Calculated properties

When Hg3S2Se in Cc is calculated with TASK (remark: doubtful: so small a gap may close between the k-points), the calculated E_gap is 0.07 eV.
We ran OFR2 on 2H-NbS2 in P63/mmc and found that its calculated E_gap is 0.00 eV. Measurements on it find a band gap of 0 eV (a metal, no gap).
We ran GGA-PBEsol on Al3ZrHf in C2 (4/4 SL) and found that its calculated E_gap is 0.00 eV.
We ran LDA on chalcopyrite CdSiAs2 and found that its calculated E_gap is 0.44 eV. Experimentally, it has a band gap of 1.6 eV.
When MnRb2Br2Cl2 in Cmm2 (2/2 SL) is calculated with LDA (remark: not the ground state), the calculated E_gap is 0.46 eV.
We ran M08-HX on PbCaBa in Pnma and found that its calculated E_gap is 2.54 eV.
We ran HSE on Ti2Cd in I4/mmm and found that its calculated E_gap is 0.00 eV.
When Ba2CPNIBr in Cm (1/1 SL) is calculated with GGA-PBEsol, the calculated E_gap is 2.56 eV.
When Ba3GeO in Pm-3m is calculated with BLYP+D3, the calculated E_gap is 0.00 eV. Experimentally, Ba3GeO (orthorhombic inverse perovskite, Pnma) has a band gap of 0.58 eV (ceramic, 300 K, diffuse reflectance).
We ran HSE on BaKP in F-43m and found that its calculated E_gap is 1.77 eV.
When NiCoWMo in P4/nmm (1/1 SL) is calculated with LDA (VWN), the calculated E_gap is 0.00 eV.
When HfAuGa in F-43m is calculated with HSE, the calculated E_gap is 0.85 eV.
When W2RhCo in P4/mmm is calculated with HSE, the calculated E_gap is 0.00 eV.
We ran GGA-PBEsol on cubic Laves phase LaAl2 in Fd-3m and found that its calculated E_gap is 0.00 eV. In the lab, it shows a band gap of 0 eV (a metal, no gap).
When GaAlSc2N4 in Pm (3/3 SL) is calculated with r2SCANh, the calculated E_gap is 3.77 eV.
When PbRuNbLi in F-43m is calculated with LC-ωPBE, the calculated E_gap is 5.19 eV.
When Al3Cu2 in P-3m1 is calculated with r2SCAN+SOC, the calculated E_gap is 0.00 eV.
We ran TPSSh on GdKS2 in R-3m and found that its calculated E_gap is 2.73 eV. Experimentally, GdKS2 (R-3m) has an optical gap of 3.76 eV (at room temperature, from photoluminescence excitation spectra, on an Eu-doped single crystal).
When GaAlHgAgO4 in P3m1 (1/1 SL) is calculated with HSE, the calculated E_gap is 0.00 eV.
We ran r²SCAN on Cu6CrHf in P4/mmm (1/1 SL) and found that its calculated E_gap is 0.00 eV.
We ran GLLB-SC on a sheet of Pb2Bi2S5 and found that its calculated E_gap is 1.80 eV.
We ran GW (G0W0 from PBEsol) on ZnMg3Se2S2 in Cmm2 (1/1 SL) and found that its calculated E_gap is 3.74 eV.
When BiRh2SbS2 in P21 (4/4 SL) is calculated with rev-vdW-DF2, the calculated E_gap is 0.64 eV.
When ZnRbP in P63/mmc is calculated with HSE, the calculated E_gap is 1.42 eV.